Computed values

Formula & Space group & System & observed & Method & Remark & Result \\
\hline
CrSeI & P3m1, No. 156 & - & - & r²SCAN+rVV10 & - & modulus of rigidity (G) 19 GPa; E 48 GPa \\
LaBiSbO6 & C2/c & - & - & r²SCAN+rVV10 & - & ΔE$_f$ -2.12 eV atom⁻¹ \\
LiFeMoO4Cl & P21/m & - & - & HSE06 hybrid DFT & - & Young's modulus E from the HSE06 hybrid functional 63 GPa; HSE06 shear modulus G 24 GPa; volumetric elastic modulus 56 GPa \\
Zn3Sb2As4 & P21/c & - & - & r²SCAN+rVV10 & - & mass density 5.37 g cm⁻³; energy relative to competing phases 0 meV atom⁻¹; cohesive energy E$_c$ 2.70 eV atom⁻¹ \\
Fe$_4$SiAs$_3$ & P6$_3$/mmc, No. 194 & - & - & r2SCAN meta-GGA & - & V/N 14.4 A^3/atom \\
1T-Sc$_2$CCl$_2$ & P-3m1, No. 164 & - & - & HSE06 hybrid DFT & - & theoretical E$_{gap}$ 1.67 eV \\
Ba$_2$MgMn$_2$Zn$_5$Ge$_2$As$_2$ & I4/mmm, No. 139 & - & - & r2SCAN meta-GGA & - & compression modulus 54 GPa \\
Sm16AsS15 & Pmmm & - & - & DFT (PBEsol) & - & f → unoccupied band transition energy within Hubbard-I 6.2 eV \\
B6O & R-3m & - & volume = 7.37 Å³/atom (diffraction) & DFT (PBEsol) & - & V/N 7.3 A^3/atom \\
manganese iron antimonide (Mn$_4$Fe$_3$Sb$_3$) & Amm2, No. 38 & - & - & r²SCAN+rVV10 & the magnetic order is undecided & maximum local magnetic moment 4.18 μB; magnetisation μ$_{0M}$ 0.41 T; absolute DOS spin polarization at E$_F$ 39 %; min(E$_{non}$-FM) − E$_{FM}$ -34 meV per magnetic atom \\
MgV8O20 & Pm & - & - & r²SCAN+rVV10 & the magnetic order is undecided & maximum local magnetic moment 0.40 μB; magnetisation μ$_{0M}$ 0.07 T; absolute DOS spin polarization at E$_F$ 100 %; min(E$_{non}$-FM) − E$_{FM}$ 0.0 meV per magnetic atom \\
La2NiO4 & P42/ncm & - & - & r²SCAN+U & - & ΔE$_f$ -3.04 eV atom⁻¹ \\
β-WB & Cmcm, No. 63 & - & WB (α, tetragonal Bg α-MoB-type, I41/amd): formation enthalpy = -63 kJ/mol (298 K) & r2SCAN meta-GGA & - & ΔE$_f$ -0.36 eV atom⁻¹ \\
lithium samarium yttrium telluride (LiSm$_2$YTe$_5$) & C2/m, No. 12 & - & - & r2SCAN meta-GGA & - & ΔE$_f$ -1.63 eV atom⁻¹ \\
zirconium lead carbide (Zr$_3$PbC$_2$) & P6$_3$/mmc, No. 194 & non-spin-polarized & - & r2SCAN meta-GGA & - & modulus of rigidity (G) 95.8 GPa; E 236 GPa \\
calcium molybdenum oxide (Ca$_3$MoO$_5$) & P2$_1$/c, No. 14 & - & - & r2SCAN meta-GGA & - & V/N 13.5 A^3/atom \\
Sr3MnO5 & Immm & - & - & r²SCAN+U & - & V/N 13.9 A^3/atom \\
MgCr(O$_2$)(PO$_4$) & C2/m, No. 12 & - & - & r²SCAN+U & - & net magnetization 0.00 μB/atom \\
CaCO3 & P63/mmc & (11-22) surface & CaCO3 (R-3c): surface energy = 0.23 J/m² (experimental) & r2SCAN meta-GGA & - & surface energy per unit area 0.56 J/m^2 \\
barium strontium indium selenide (BaSrIn$_2$Se$_5$) & Cc, No. 9 & - & - & r2SCAN meta-GGA & - & V/N 33.0 A^3/atom \\
beryllium cadmium tin arsenide (BeCdSn$_2$As$_4$) & I-42m, No. 121 & - & - & r²SCAN+rVV10 & - & mass density 5.53 g cm⁻³; energy relative to competing phases 10 meV atom⁻¹; cohesive energy E$_c$ 3.26 eV atom⁻¹ \\
indium tin sulfide (In$_2$SnS$_5$) & Cm, No. 8 & - & - & r²SCAN+rVV10 & - & V/N 23.3 A^3/atom \\
francium platinum antimonide (Fr$_2$PtSb$_2$) & Cmcm, No. 63 & - & - & r2SCAN meta-GGA & - & ΔE$_f$ -0.57 eV atom⁻¹ \\
(111) intermetallic Zr$_2$Ir$_3$Pt$_3$ surface & Pmmm, No. 47 & - & - & r2SCAN meta-GGA & - & work function Φ 4.47 eV \\